{"formula": "zinc-blende boron phosphide", "sg": "F-43m", "case": "-1.2% [111] uniaxial strain", "xc": "GFN1-xTB (tight binding)", "computed band gap [eV]": 2.0, "expt.": "unstrained BP (F-43m): band gap 2.0 eV (300 K)"}
{"formula": "delafossite silver indium oxide", "sg": "R-3m", "case": "(0001) biaxial strain, ε = +1.5%", "xc": "vdW-DF-cx", "ΔE vs. the undeformed cell [meV/atom]": 3.768, "mean in-plane stress σ∥ (positive = tensile) [GPa]": 2.579}
{"formula": "W3Si", "sg": "Pm-3n", "case": "on the lattice of Cr3Si", "xc": "GGA-PBEsol", "average distance from each atom to its closest neighbor [Å]": 2.298, "average of the 14 shortest interatomic distances from the W site [Å]": 2.594}
{"formula": "indium antimonide-I", "xc": "GGA-PBEsol", "atomic volume [Å³/atom]": 35, "expt.": "volume 33.98 Å³/atom (diffraction)"}
{"formula": "AlBP2", "sg": "R3m", "case": "in the GaBP2 lattice", "xc": "GGA-PBE", "computed minimum direct energy gap [eV]": 1.399}
{"formula": "ordered Mg0.5Zn0.5Te", "sg": "P-4m2", "case": "(001) biaxial strain, ε = -1.5%", "xc": "PBEsol on HSE06 bands + SOC", "direction-averaged μe at 300 K [cm² V⁻¹ s⁻¹]": 707.6, "average electron mobility in the strained plane at 300 K [cm² V⁻¹ s⁻¹]": 716.5, "μe,⊥(300 K) along the strain-plane normal [cm² V⁻¹ s⁻¹]": 689.9, "directionally averaged hole mobility at 300 K [cm² V⁻¹ s⁻¹]": 98.74, "average μh in the strain plane at 300 K [cm² V⁻¹ s⁻¹]": 113.5, "out-of-plane hole mobility at 300 K (normal to the strain plane) [cm² V⁻¹ s⁻¹]": 69.33}
{"formula": "Li3Sb", "sg": "Fm-3m", "xc": "SCAN", "atomic volume [Å³/atom]": 18, "expt.": "volume 17.75 Å³/atom (diffraction)"}
{"formula": "Nb2WCN2", "sg": "P3m1", "xc": "PET-MAD-S 1.6 (machine-learned potential)", "elastic constant C44 [GPa]": 203.3, "Poisson's ratio νH in the Hill approximation": 0.210, "speed of sound (longitudinal, polycrystalline) [km/s]": 7.219, "transverse sound velocity vt of the polycrystalline aggregate [km/s]": 4.372, "elastic Debye temperature θD [K]": 650.4}